Computed values

CdAs2 (I4122), +1.6% uniaxial strain along [001] | DFT-LDA | volume 24 Å³ per atom
Mg6Ga3Si2Ge (No. 5), biaxially strained by -1.6% in the (001) plane | BEEF-vdW | volume 19 Å³ per atom
MgYIr2Ga2 (No. 164), biaxially strained by -2% in the (0001) plane | GGA-PBEsol | volume 17 Å³ per atom
TiTaIn2 (No. 123) | GGA-PBEsol | volume 19 Å³ per atom
HfZrSnS6 (No. 8) | r2SCAN+rVV10+SOC | volume 23 Å³ per atom
Hf3NbCN3 (Pmmm) | r2SCAN+SOC | volume 12 Å³ per atom
BeHg3S2Se2 (Fmm2), +2% biaxial strain in the (001) plane | TM | volume 24 Å³ per atom
CaGaH5 (P21), +3% biaxial strain in the (001) plane | SevenNet-l3i5 (machine-learned potential) | volume 11 Å³ per atom
Li2AlH5 (No. 123) | r2SCAN meta-GGA | volume 10 Å³ per atom
Pb2Si3 (No. 166) | PET-OMAD-S (machine-learned potential) | volume 27 Å³ per atom
cadmoselite (CdSe) | r2SCAN+D4 | volume 29 Å³ per atom; vs measured: volume = 28.05 Å³/atom (diffraction)
chalcopyrite CuAlS2 (No. 122) | PET-MAD-S 1.6 (machine-learned potential) | volume 18 Å³ per atom; vs measured: volume = 18.38 Å³/atom (diffraction)
CsTlGeCl5Br (No. 44) | r2SCAN meta-GGA | volume 29 Å³ per atom
MoTiSiGe3 (C2), -1.5% biaxial strain in the (010) plane | r2SCAN+SOC | volume 15 Å³ per atom
PtNiGeSi (No. 26) | GGA-PBEsol | volume 14 Å³ per atom
Cs2NaZnF6 (No. 225), P = 16 GPa | OFR2 | volume 13 Å³ per atom
CaNiF6 (R-3), +1.5% uniaxial strain along [1-100] | HSE06 hybrid DFT | volume 14 Å³ per atom
AgAuCuSbS4 (P222) | GGA-PBEsol | volume 27 Å³ per atom
Ca3ZnAg2 (No. 123) | HSE06 hybrid DFT | volume 26 Å³ per atom
BaSe2S (No. 113), -2% [100] uniaxial strain | mBEEF | volume 29 Å³ per atom
Mo2RuNi (I4/mmm) | HSE06 hybrid DFT | volume 14 Å³ per atom
SrCaNi2C2 (Fmmm) | vdW-DF-cx | volume 17 Å³ per atom
BiGaO2S (No. 99) | HSE06 hybrid DFT | volume 16 Å³ per atom
ordered KBr0.5Cl0.5 (No. 65) | GGA-PBEsol | volume 47 Å³ per atom